Simulation summary

Dy1 H1 O2 (space group P21/m) | DFT (PBEsol) | a 4.264 Å | unit-cell edge length b 3.614 Å | lattice constant c 5.929 Å | D_calc 7.498 g/cm³ | mean nearest-neighbor separation 1.617 Å | lattice angle β of the conventional cell 108.6 °; vs measured: density = 7170 kg/m³ (monoclinic)
paramontroseite VO2 (space group Pnma), (010) biaxial strain, ε = -0.8% | r2SCAN meta-GGA | a 9.207 Å | unit-cell edge length b 2.839 Å | lattice constant c 4.769 Å | D_calc 4.419 g/cm³ | mean nearest-neighbor separation 1.840 Å | minimum first-shell distance around O 1.826 Å; vs measured: VO2 (Pnma): a = 9.39, b = 2.93, c = 4.89 Å (diffraction, on the paper's own axes); unstrained VO2 (paramontroseite, orthorhombic, Pnma): density = 4 g/cm³
Heusler Co2MnGa (space group Fm-3m) | DFT (PBEsol) | a 5.633 Å | D_calc 9.013 g/cm³ | mean nearest-neighbor separation 2.439 Å | minimum first-shell distance around Ga 2.439 Å | maximum distance from Ga to its first-shell neighbors 2.439 Å; vs measured: a = 5.767 Å
F6 N1 O2 Ta1 (space group C2/m), P = 1 GPa | HSE06+D3 (remark: doubtful: two programs disagree under rev-vdW-DF2) | a 8.912 Å
Mo1 Pt3 (space group Pm-3m) | DFT (PBEsol) | a 3.922 Å | D_calc 18.74 g/cm³ | mean nearest-neighbor separation 2.774 Å | minimum first-shell distance around Pt 2.774 Å | maximum distance from Pt to its first-shell neighbors 2.774 Å
Ba1 Cl1 F1 (space group P4/nmm) | DFT (PBEsol) | a 4.341 Å | lattice constant c 7.158 Å | D_calc 4.722 g/cm³ | mean nearest-neighbor separation 2.803 Å; vs measured: a = 4.39, c = 7.23 Å (E0_1 type), density = 4.51 g/cm³ (tetragonal, 291 K)
Au1 Ca1 Cr4 (space group P21/m) | DFT (PBE) | a 4.243 Å | unit-cell edge length b 5.884 Å | lattice constant c 8.079 Å | lattice angle β of the conventional cell 102.9 °
BaSrTi2Sn4O12 (space group I4mm), +1% biaxial strain in the (001) plane | DFT (PBEsol) | a 5.686 Å | lattice constant c 16.16 Å | D_calc 6.278 g/cm³ | mean nearest-neighbor separation 2.096 Å | minimum first-shell distance around Ba 2.714 Å | maximum distance from Ba to its first-shell neighbors 2.947 Å
Pb3 S1 Se1 Te1 (space group C2/m), (100) biaxial strain, ε = +1.2% | HSE06 hybrid DFT | a 22.61 Å | unit-cell edge length b 4.450 Å | lattice constant c 7.718 Å | D_calc 7.827 g/cm³ | mean nearest-neighbor separation 3.057 Å | minimum first-shell distance around Pb 2.952 Å
Au1 Hf1 Zn4 (space group P6/mmm), ε_[0001] = -2.4%, uniaxial | r2SCAN meta-GGA | a 4.334 Å | lattice constant c 5.738 Å | D_calc 11.33 g/cm³ | mean nearest-neighbor separation 2.625 Å | minimum first-shell distance around Zn 2.502 Å | maximum distance from Zn to its first-shell neighbors 2.502 Å
Ag1 In4 Li1 Sn2 Sr2 (space group Amm2) | r2SCAN meta-GGA | a 6.577 Å | unit-cell edge length b 6.543 Å | lattice constant c 12.49 Å | D_calc 6.098 g/cm³ | mean nearest-neighbor separation 2.903 Å
Fe1 Ga1 Mn6 O2 (space group Fm-3m) | r2SCAN meta-GGA | a 8.015 Å | D_calc 6.285 g/cm³ | mean nearest-neighbor separation 2.170 Å